DFT results

Within PBE, the (11-20) surface of Li3InGa (space group R3m) (9.2 Å film) is found to have a γ$_{surf}$ of 0.66 J m-2.

Within PBEsol, SnSi$_2$Ge$_3$ (space group Imm2) (remark: doubtful: the gap is so narrow that the bands may be inverted) is found to have a hole effective mass (harmonic mean over directions) of 0.082 m0.

Within MACE-MPA-0 (machine-learned potential), the (11$\bar{2}$0) face of AlBN$_2$ (space group R3m) (4.3-Å-thick slab) is found to have a γ$_{surf}$ of 1.27 J m-2.

P substituting for C in C (space group Fd-3m) (1 in 54) was studied in PBE (remark: doubtful), where its net spin magnetic moment per cell equals 0.099 μB and its maximum site-projected spin moment equals 0.005 μB.

Within WC, substitutional indium on the aluminum site in Zn-Al compound ZnAl (space group R$\bar{3}$m) (1 out of 16) (remark: doubtful: it includes the strain energy of another functional's geometry) is found to have an energy of substitution of 0.70 eV.

Within PBE, Pb3SiGe4 (space group P-43m) is found to have a bulk modulus B$_0$ of 42 GPa.

HfZrO$_3$Te (space group Pmm2) was studied in PBE+D3(BJ), where its V/N equals 17.6 Å³ per atom.

Within r2SCAN, Pb substituting for Nb in Zr2TaNbN4 (space group Pmm2) (1 in 4) is found to have an electronic density of states near the Fermi level (within about 0.4 eV) of 0.335 states/eV per atom.

Within PBE+D3(BJ), BiSbSTe$_2$ (space group R3m) is found to have a G$_{VRH}$ of 24.01 GPa, a VRH Young's modulus of 59.64 GPa, a C$_{11}$ of 85.69 GPa, a C$_{12}$ of 21.77 GPa and a C$_{13}$ of 25.29 GPa.

A 2D slab of orthorhombic germanium selenide (N = 2 layers) was studied in LDA, where its valence band maximum below the vacuum level equals 4.69 eV. In experiments on GeSe (orthorhombic (GeS-type, Pnma)), the ionisation energy is 5.47 eV (photoemission).

Within LDA, substitutional nitrogen on the oxygen site (next to 2 Sn) in Ba$_2$ZrSnO$_6$ (barium zirconium tin oxide) (space group P4/mmm) (16.7% N doping) is found to have a net spin magnetic moment per cell of 1 μB and a maximum site-projected spin moment of 0.649 μB.

Within HSE06, Sn substituting for Sb in In3As2Sb (space group P3m1) (1 in 4) is found to have a computed gap between the highest occupied and lowest unoccupied levels of 0.000 eV.

Within LDA, a neutral sulfur monovacancy in demicheleite-(Cl) (bismuth sulfochloride) (24-atom cell, μ$_i$ = μ$_i$(pure element)) (remark: doubtful: it includes the strain energy of another functional's geometry) is found to have an E$_{form}$ of 1.74 eV.

Within PBE, the (0001) face of D024 HfPd$_3$ (7.0-Å-thick slab) is found to have a γ$_{surf}$ of 1.60 J m-2.

Within PBE, a 2D slab of ordered W$_{0.5}$Mo$_{0.5}$S$_2$ (space group Pmma) (1L) is found to have a computed direct band gap of 1.780 eV. In the lab, bulk W0.5Mo0.5S2 (alloy, P63/mmc) shows a smallest direct gap of 1.92 eV (80 K, reflectance).

A neutral zirconium monovacancy in zirconium monophosphide (ZrP) (space group Fm$\bar{3}$m) (periodic cell with 32 atoms) was studied in PBEsol, where its electronic density of states near the Fermi level (within about 0.4 eV) equals 0.432 states/eV per atom.